DFT results

| compound | space group | method | remark | E_f [eV per atom] | measured |
|---|---|---|---|---|---|
| Au9AlSn2 | P4/mmm | N12 | - | -0.10 | - |
| Tl3ZnAsSe4 | P1 | HSE06 | - | -0.30 | - |
| Zr3CaSr2O9 | Pm | PBEsol | - | -3.37 | - |
| Mo2SnSe8 | P-3m1 | r2SCAN+D3(BJ) | - | -0.01 | - |
| Zn4RuLu | F-43m | HSE06 | - | -0.32 | - |
| PdGdGe | P-62m | MACE-MPA-0 (machine-learned potential) | - | -0.88 | - |
| SnPt | Pm-3m | LDA | doubtful: it includes the strain energy of another functional's geometry | -0.21 | SnPt (P63/mmc): formation enthalpy -117 kJ/mol (give or take 0.022, at 298 K, by direct calorimetry) |
| Pb2AsP | Amm2 | MS2 | doubtful: it includes the strain energy of another functional's geometry | 0.16 | - |
| Sc2Ru4GaSn | P4/mmm | PBEsol | - | -0.44 | - |
| ScAsO3 | R3m | PBEsol | - | -2.43 | - |
| ZnHgMg3Se5 | R3m | vdW-DF-C09 | doubtful: it includes the strain energy of another functional's geometry | -0.92 | - |
| Pb2CoV5 | P-4m2 | r2SCAN | - | 0.25 | - |
| GaInSc2N4 | Imm2 | PBEsol | - | -0.97 | - |
| AcOH | R-3m | r2SCAN | - | -2.39 | - |
| AgLaCaS2Se | Cmcm | r2SCAN | - | -1.78 | - |
| RuTiZr4N6 | Amm2 | r2SCAN | - | -1.44 | - |
| In4Sb3PS4 | Cm | PET-OMAD-S (machine-learned potential) | - | -0.31 | - |
| ScSbS | P4/nmm | r2SCAN | - | -1.24 | - |
| Ga3CuAgNi3 | Pmm2 | TM | doubtful: the cell isn't fully relaxed | -0.16 | - |
| GdKSeS | P2/m | PBEsol | - | -1.84 | - |
| Sc2KRbSb2O | I4mm | revTPSS | doubtful: it includes the strain energy of another functional's geometry | -1.39 | - |
| SrIrGaO6 | P312 | r2SCAN | - | -1.58 | - |
| ZrS | P63mc | HSE06 | - | -1.21 | - |
| Fe2Sr3O4I2 | I4/mmm | PBEsol | - | -1.97 | - |
| CdSe | Cmcm | r2SCAN | doubtful: it includes the strain energy of another functional's geometry | -0.54 | CdSe (α, P63mc): formation enthalpy -136.6 kJ/mol (298.15 K, emf) |
| MoLiK2O3F3 | R3 | PBEsol | - | -2.50 | - |
| ZnMgSc6N2 | R32 | PBEsol | - | -0.96 | - |
| In8NAs7 | R3 | r2SCAN | - | -0.18 | - |
| monoclinic CoGe | - | HSE06 | doubtful: it includes the strain energy of another functional's geometry | 0.07 | - |
| La5Si4 | C2/m | HSE06 | doubtful: it includes the strain energy of another functional's geometry | -0.76 | - |
| Ir7Ni2 | P-31m | HSE06 | - | 0.10 | - |
| PdRuV6 | Pm-3 | RPA@r2SCAN | - | -0.23 | - |